Simulation summary

## Zr3Al2 in P42/mnm, r2SCAN structure
DFT (r2SCAN) results
ballistic conductance per unit area across the (001) plane: 0.574 ×10¹⁵ S/m²
ballistic conductance per unit area across the (100) plane: 0.352 ×10¹⁵ S/m²
ballistic conductance per unit area across the (110) plane: 0.338 ×10¹⁵ S/m²
ballistic conductance per unit area across the (101) plane: 0.508 ×10¹⁵ S/m²
ballistic conductance per unit area across the (111) plane: 0.467 ×10¹⁵ S/m²

## pair of neutral Ca and Ir atoms in vacuum, lowest electronic state found, classical scattering by the repulsive part of the potential, by centre-of-mass energy
scalar-relativistic MP2 results
remark: not checked against measurements; far from CCSD(T), as second order isn't enough
transport cross-section σ_tr at E = 100 eV: 4.10 Å²
transport cross-section σ_tr at E = 300 eV: 2.66 Å²

## β-Si₃N₄(0001) surface terminated with 6.0 OH nm⁻² and 6.0 NH nm⁻², HfCl4 adsorbed on a full inhibitor layer of (dimethylamino)trimethylsilane (bound by SiMe3(NMe2) + H* → SiC3H9* + C2H7N; 2.0 per nm²), 1.50 nm² cell
optB88-vdW//r2SCAN+rVV10 results
remark: not checked against measurements; the slab has a lower form
adsorption energy for molecular (undissociated) adsorption, negative if favorable: -0.44 eV

## W on Ga's site with added H near the interface of amorphous HfO2 on amorphous InGa3Zn2O8, 4.0 Å into the amorphous InGa3Zn2O8 from interface 1
hybrid DFT (HSE06) results
remark: one site in one model
total spin magnetisation in charge state +4: 0.00 Bohr magnetons

## pristine p(2×2)-reconstructed Si(100) with buckled dimers, intact adsorbed SiCl2, coverage 0.85 per nm²
r2SCAN on r2SCAN+rVV10 geometries results
remark: at best metastable, as a reacted form is lower
ΔE_vac (adsorbate-covered minus adsorbate-free surface): 0.07 eV

## formation of [Co(NO₃)(H₂O)₅]⁺ from [Co(H₂O)₆]²⁺ and NO₃⁻ with release of H₂O in aqueous solution, ligand, in any protonation state: nitrate
r2SCAN-D4/SMD//B3LYP-D4 with no outer waters results
remark: the same calculation in ωB97M-V/SMD missed its lab check; the method's mean absolute error on like measurements is 8.8 log units
log K for binding at 25 °C: 2.8

## TiSi₂ in Cmcm, silicon atoms randomly occupying titanium lattice sites, 3.0 per 100 lattice sites, or 9% of the Ti sites, atoms at rest, averaged over directions
PBEsol + Kubo-Greenwood results
remark: not checked against measurements; many defects may have changed form on relaxing
electrical resistivity in the T → 0 limit: 90.2 μΩ cm
ratio of residual resistivity ρ_0 to defect content: 30 μΩ cm per % of sites

## polar orthorhombic (Pca21) Hf0.5Zr0.5O2 with Ca on 6.25% of the cation sites and Nb on 12.5% of the cation sites, stress-free, one quasi-random Hf13Zr13Nb4Ca2O64 cell, uniform polarization reversal through the tetragonal structure
HSE06 on r2SCAN+rVV10 geometries results
remark: not checked against measurements; the tetragonal structure is no minimum here, so the path may pass by others
polarization switching barrier: 43.2 meV per formula unit

## amorphous SiO₂/monolayer MoS₂ stack, Si atom (bonded to 4 O at 1.54 to 1.67 Å; 1.5 Å from the defect's centre; 2.0 Å into the amorphous SiO2 from the interface) at an O dangling bond (backed by one Si) (charge -1; 0.7 Å into the amorphous SiO2 from the interface) in a stack
PBEsol ΔSCF on HSE06+D3(BJ) geometries results
remark: atoms' shifts narrowly missed their lab check; one small model of the interface; the frozen core made Si's shifts 12% too large in test molecules
ΔE_B(Si 2p) relative to the same atom in the defect-free system: -2.20 eV
Si 2p chemical shift due to initial-state effects, relative to the same atom in the defect-free system: -1.90 eV
Si 2p chemical shift due to final-state effects, relative to the same atom in the defect-free system: -0.30 eV

## the aqueous cleavage of the Si-O bond of SiH3-OSiH3 (a cluster model of hydrogen silsesquioxane) by F⁻, 3 further explicit waters, etchant at 1 mol/L, associative path
B3LYP-D4/C-PCM results
remark: this method missed its lab check; rough, as its top isn't a saddle
Gibbs free energy increase at 25 °C between the two points that define the ωB97M-V barrier: 77.8 kJ mol⁻¹

## P occupying an Al site at the coincidence-site-lattice Σ9 (221)[11̄0] symmetric tilt boundary in CsCl-type RuAl, one solute atom per 0.80 nm²
DFT-PBEsol results
remark: not checked against measurements
minimum segregation energy over all sites, relative to a substitutional site in bulk RuAl (negative if bound): -0.59 eV

## splitting of surface-bound HCl into chlorine and hydrogen adatoms on the (110) face of molybdenum precovered with 5.3 carbon atoms per square nanometer, 1.12 nm² cell
rev-vdW-DF2 results
remark: the layer has a lower arrangement that the search missed; the saddle is mainly another motion than the bond's breaking
Cl–H distance in the transition state, breaking bond: 1.30 angstrom
imaginary frequency of the transition state (magnitude, rigid slab): 114 cm⁻¹
transition-state net Bader charge of the adsorbate: 0.02 e
ZPE(TS) − ZPE(reactant state): -0.01 eV

## Al in Fm3̄m, isolated [111] nanowire with a diameter of 0.59 nm, made, 12 atoms per repeat
DFT (r2SCAN) results
remark: partly reconstructed from the ideal cut
average change in bond distances from the unrelaxed bulk cut to the optimized geometry: 3.6 %
maximum transverse internuclear separation d_max in the wire: 5.3 angstrom

## a free-standing (0001) film of 12 cation layers cut from layered hexagonal (P63/mmc) AlN, indexed on a 3.3 × 3.3 × 4.1 Å cell, bare
HSE06 on r2SCAN+rVV10 geometries results
remark: not checked against measurements; the k-mesh can miss a band edge
VBM depth below the mean vacuum level of the two faces: 5.65 eV
mean electron affinity of the two faces: 1.32 eV
calculated E_gap (counting any surface states): 4.33 eV

## OH-terminated α-Al₂O₃(0001) with a bridging-OH coverage of 15.3 per nm², reaction O-H* + O-AlEt2* → (O)2AlEt* + C2H6 (later ligand exchange; following O-H* + AlEt3 → O-AlEt2* + C2H6; the grafted Al is bonded to one O and one OH of the surface), 1.37 nm² cell
r2SCAN+rVV10 results
remark: not checked against measurements
ΔE to the non-interacting products (reaction energy): -1.01 eV
reaction energy with products still adsorbed: -1.29 eV
E_des (product): 0.28 eV

## zinc and vanadium co-doped AlN, hexagonal BN-like polymorph with planarity enforced, 4.17% and 2.08% of cation sites respectively, stress-free, one quasi-random Al45Zn2VN48 cell
DFT (r2SCAN) results
remark: not checked against measurements
ΔE vs. wurtzite (B4): 219.1 meV per formula unit

## Ca-substituted perovskite BaZrO₃ (2 Ca on Ba sites per 8 formula units), one quasi-random cell, stress-free, space group Pmm2, pseudocubic axes a ≤ b ≤ c, single domain at 0 K and fixed strain
DFT-PBEsol results
remark: not checked against measurements; the perovskite cell's tilts and polarity may come from its cation order; the cell is polar, so this may be a frozen ferroelectric's response
large-signal permittivity along a over ±1 MV/cm: 61.1
induced polarization P_ind (1 MV/cm, E ∥ a): 5.32 μC/cm2
stored energy density at 1 MV/cm along a: 2.68 J/cm³

## Cu in Fm3̄m, Na diffusion by exchange with a vacancy, on Cu's site, paired with a vacancy of Cu
optB86b-vdW on r2SCAN geometries results
remark: not checked against measurements
migration barrier in all three dimensions: 0.73 eV
E_saddle,max (solute hops) − E_min (solute–vacancy pair): 0.10 eV
vacancy–solute binding energy, positive for attraction: 0.32 eV

## a-InGaMgO_x (In:Ga:Mg = 1:1:1)
TASK results
remark: a learned potential made the glass; not checked against measurements
average conduction-band electron effective mass: 0.357 mₑ

## a-In–Ga–Zn–O with cation ratio In:Ga:Zn = 1:2:1, In atom (neighbours O at 2.05, 2.13, 2.15, 2.17, 2.23 and 2.63 Å; nearest metal Ga at 3.12 Å; 3.2 Å from the defect) at interstitial H (charge 0; as H on metal; nearest metals Zn at 1.8 Å, Ga at 2.2 Å, In at 3.2 Å, In at 3.3 Å and Ga at 3.3 Å)
LAK on r2SCAN geometries results
remark: a learned potential made the glass; the structure isn't a minimum in HSE06; the isotropic part lacks core polarization; this form is never the stable one in HSE06
isotropic ¹¹⁵In HFCC: -22.5 MHz
¹¹⁵In hyperfine interaction along the principal axis of weakest coupling: -21.9 MHz
principal value of A(¹¹⁵In) with the second-largest magnitude: -22.1 MHz
¹¹⁵In hyperfine coupling tensor principal component (largest in magnitude): -23.4 MHz

## polar orthorhombic (Pca21) HfO2 with Ca on 3.12% of the cation sites and compensating vacancies on 1.56% of the O sites, (111) film at +1% biaxial strain, one quasi-random Hf31CaO63 cell, uniform polarization reversal with oxygen crossing the cation planes, through Pbcm
DFT (LDA) results
remark: the same calculation in r2SCAN+rVV10 missed its lab check; real films switch at far lower fields
forward intrinsic coercive field (maximum-slope estimate from the switching path): 21.0 MV/cm
intrinsic coercive field for backward switching, from the steepest slope of the energy path: 19.4 MV/cm

## ZrO2 in Pca21, W on Zr's site
DFT (r2SCAN) results
remark: the spin is unsure
number of unpaired electrons in the +2 charge state: 0.0
number of unpaired electrons in the +1 charge state: 1
number of unpaired electrons in the 0 charge state: 2
number of unpaired electrons in the -1 charge state: 3
number of unpaired electrons in the -3 charge state: 1
number of unpaired electrons in the -4 charge state: 0.0

## gaseous CuCl(NMe3), name: chloro(trimethylamine)copper
ωB97M-V//ωB97X-D3(BJ) results
Cu 3d character of the vertically ionized orbital: 64 %
Cu 4s character of the vertically ionized orbital: 19 %
Cl 3p character of the vertically ionized orbital: 8 %
N 2p character of the vertically ionized orbital: 5 %
rms radius of the orbital vacated by ionization without geometry relaxation: 1.3 angstrom

## Pt₂Al₃ in P3̄m1
r2SCAN+rVV10//rev-vdW-DF2 results
enthalpy of formation: -1.06 eV per atom
experiment: formation enthalpy -475 kJ/mol (quoted from the de Boer and Pretorius compilations)

## Ru(0001) under 3% of biaxial compression
r2SCAN+rVV10 results
vacuum work function: 5.30 eV

## gas-phase reaction W(OEt)5 → WH(OEt)4 + MeCHO
transition-state theory on r2SCAN-D4//PBE0-D3(BJ) results
remark: not checked against measurements; the saddle lies below the separated products
log10 of the HPL rate constant k∞ in s⁻¹ at 200 °C: -3.9
log10 of the HPL rate constant k∞ in s⁻¹ at 300 °C: -0.9
log10 of the HPL rate constant k∞ in s⁻¹ at 400 °C: 1.2

## gas-phase reaction Si(CH3)2(N(CH3)2)2 + Si(NH2)4 → Si(CH3)2(N(CH3)2)(NHSi(NH2)3) + HN(CH3)2, second reactant: a molecular model of an amino group; surface modeled: silicon nitride
ωB97X-D3(BJ) results
length of the newly formed Si–N bond in the first product: 1.72 angstrom
MBO of the newly formed Si–N bond in product 1: 1.12
Hirshfeld charge of the reaction-site Si atom in the first product: 0.44 e
d(H–N) of the new bond in the second product: 1.01 angstrom
Mayer bond order (MBO) of the newly formed H–N bond in the second product: 0.98

## the gas-phase dissociative ionization e⁻ + SiCl3(O2CH) → SiCl2(O2CH) + Cl⁺ + 2 e⁻
CCSD(T)//ωB97X-D3(BJ) results
remark: not checked against measurements
E_th (thermochemical, 0 K): 17.68 eV

## a-In–Ga–Zn–O with cation ratio In:Ga:Zn = 3:1:2, O atom (bonded to 3 In; 3.26 Å from the defect) at an O vacancy (charge 0; the missing O was bonded to 2 In, 1 Ga and 1 Zn; nearest metals In at 1.5 Å, In at 1.7 Å, Ga at 2.3 Å, Zn at 2.9 Å and Ga at 3.4 Å)
HSE06 on r2SCAN geometries results
remark: such values missed their lab check; a learned potential made the glass; includes a lasting rearrangement of the glass
oxygen-17 quadrupolar coupling C_Q: 4.55 MHz

## gas-phase dissociative electron attachment e⁻ + CuF(vtms) → CuF⁻ + SiMe3(vinyl), vtms: vinyltrimethylsilane
B2GP-PLYP-D3(BJ)//ωB97X-D3(BJ) results
remark: not checked against measurements
E_th (thermochemical, 0 K): 0.89 eV

## gaseous SiHF2I, name: difluoroiodosilane
ωB97M-V without VV10//ωB97X-D3(BJ) results
remark: not checked against measurements
mean static electronic polarisability: 8.60 Å3

## the aqueous cleavage of the Si-O bond of Si(OH)3-OSiH3 (a cluster model of SiO2) by NH2OH (by its O), 3 further explicit waters, etchant at 1 mol/L, associative path
r2SCAN-D4/SMD//B3LYP-D4 results
remark: this method missed its lab check; in ωB97M-V/SMD it lies below a neighboring minimum, so is no barrier from that side
free energy of the hydrogen-transfer transition state TS2 with respect to the isolated reactants at 25 °C: 74.6 kJ mol⁻¹
ΔG‡ for Si-O bond cleavage via TS3 measured from the separated reactants at 25 °C: 77.3 kJ mol⁻¹